Task: estimate the PBEsol result for GaSc3 (space group Immm).
Answer: volume 21 Å³/atom

Task: estimate the PBEsol result for As5B3In4N2 (space group R3m).
Answer: volume 17 Å³/atom

Task: estimate the mBEEF result for S5TaW (space group C2/c) (pressure: 4.5 GPa).
Answer: volume 20 Å³/atom

Q: What does PBEsol give for ordered GeMgS1.5Te0.5 (space group Cm)?
A: The volume is 21 Å³/atom.

Task: estimate the rev-vdW-DF2 result for δ-GaSe.
Answer: volume 25 Å³/atom
As measured, it has a volume of 24.41 Å³/atom (diffraction).

Q: What does r²SCAN give for AlGaHgNi3 (space group Pmmm) (+0.5% isotropic strain within the (001) plane)?
A: The volume is 13 Å³/atom.

Q: What does rev-vdW-DF2 give for Bi2Te3 (space group C2/m) (remark: doubtful: it relaxed to a cell whose proportions differ from the given one's by over 8%)?
A: The volume is 36 Å³/atom.
Experiment gives Bi2Te3 (R-3m) a volume of 33.95 Å³/atom (diffraction).

Task: estimate the GFN1-xTB (tight binding) result for AlGa4InP6 (space group Pmm2).
Answer: volume 23 Å³/atom